DFT results

formula, space group, theory, remark, computed bandgap [eV], lab value
rhombohedral Rb2AgSn3S8, R3m, HSE06, -, 0.00, -
YTaS4, C2/c, r2SCAN+rVV10, -, 1.79, -
tetragonal Mn3Pt12Ag, P4/mmm, r²SCAN, -, 0.00, -
Na3VS4, P-421c, HSE06, -, 2.47, "optical gap 2.1 eV (roughly, at an unstated temperature, by diffuse reflectance, on a powder)"
orthorhombic KCuZrTe2Se, Cmcm, HSE06, -, 0.34, -
hexagonal Ca3AuIn3Si2, P-62m, r²SCAN, -, 0.00, -
Ba6W2ON6, R-3, HSE06, -, 1.56, -
orthorhombic BaZnGeSe4, Ama2, HSE06, -, 2.43, band gap 2.46 eV (powder)
BiSbAs2, Pm, r2SCAN+rVV10, -, 0.00, -
orthorhombic CaRu2O6, Pnma, HSE06, -, 1.43, -
trigonal CsErTa6Br18, P-31c, HSE06, 4f levels left out, 1.70, -
trigonal KNaCeCl6, P-31c, r2SCAN+rVV10, -, 1.94, -
monoclinic Sr2CdRuO6, C2/m, HSE06, -, 0.56, -
Sr3As2, Pnma, HSE06, -, 1.42, -
Pb2Al2Si2O9, Pbcn, HSE06, -, 3.87, -
monoclinic C10H18MnN4O10, C2/m, HSE06, -, 2.70, -